Calculated properties

PET-OMat-S+D3(BJ) (machine-learned potential) gives CsCl-type cesium fluoride (space group No. 221) a V/N of 24.4 Å^3/atom. When CsF (Fm-3m) is measured, the volume is 27.11 Å³/atom (diffraction).
LAK predicts that CaCu5-type GdCo5 (-3% uniaxial strain along [0001]) has a net spin moment of 2.57 μB/atom. When unstrained GdCo5 (P6/mmm) is measured, the saturation moment per atom is 0.217 μB.
PBE+SOC predicts that HfTi2N3 (space group P2/m) has a mean density of states in a window of roughly ±0.4 eV centred on EF of 0.417 states/eV per atom.
GW (G₀W₀@LDA) predicts that cubic perovskite potassium magnesium fluoride (+3% biaxial strain in the (001) plane) has a calculated minimum vertical band gap of 11.63 eV.
DFT-PBEsol gives HfTiO4 (space group P21/c) a formation energy from the elements of -3.37 eV per atom. Experimentally, HfTiO4 (orthorhombic alpha-PbO2 type, disordered, Pbcn) has a formation enthalpy of -2034 kJ/mol, or -3.513 eV/atom (powder, 298 K, oxide-melt solution calorimetry with tabulated oxide enthalpies).
DFT-PBEsol gives a free-standing 2D crystal of ReMoS4 (on the lattice of ReMoSe4) a net spin moment of 0.05 μB/atom.
DFT-PBE gives ordered SnS1.25Se0.75 (space group No. 8) (-1% biaxial strain in the (001) plane) (remark: doubtful) a hole effective mass mh* harmonically averaged over directions of 0.712 m0.
EAM (force field) gives Ni2CuAl2 (space group No. 156) a second-order elastic constant C44 of 17.91 GPa, a Poisson's ratio νH in the Hill approximation of 0.420, an aggregate compressional wave velocity VP of 4.865 km s⁻¹, a transverse acoustic velocity vT in polycrystalline form of 1.808 km s⁻¹ and an elastic-constant Debye temperature TD of 247.5 K.
DFT-PBEsol predicts that ordered Ta0.5Nb0.5N (space group No. 43) has a formation energy from the elements of -1.32 eV per atom.
EAM (force field) predicts that PdNi2 (space group P-3m1) has a second-order elastic constant C44 of 47.00 GPa, a Poisson's ratio νH in the Hill approximation of 0.336, an aggregate compressional wave velocity VP of 4.660 km s⁻¹, a transverse acoustic velocity vT in polycrystalline form of 2.318 km s⁻¹ and an elastic-constant Debye temperature TD of 333.9 K.
r2SCAN+D3(BJ) gives ordered In0.25Ga0.75Se (space group No. 156) (remark: doubtful: it includes the strain energy of another functional's geometry) a formation energy from the elements of -0.65 eV per atom.
PBEsol+SOC gives rock salt tin arsenide (space group No. 225) a calculated bandgap energy of 0.00 eV.
MACE-MPA-0 (machine-learned potential) gives HfNbN2 (space group P-6m2) (remark: without LO-TO splitting) an ω_max(Γ) of 360 cm-1.
DFT-PBE gives Ba4GaTaO8 (space group No. 12) (+3.6% uniaxial strain along [100]) a longest Ba bond length in the first coordination shell of 3.008 Å and a ⟨ε⊥⟩ of -0.991 %.
PET-OMat-S (machine-learned potential) predicts that MoRu2Ni2Al4 (space group No. 156) has a compression modulus of 134 GPa.
WC gives iron monoantimonide (FeSb) (space group No. 194) (spins alternating (10-10) planes) (remark: doubtful: it includes the strain energy of another functional's geometry) an E − EFM (reference started ferromagnetic) of -30.15 meV per Fe atom.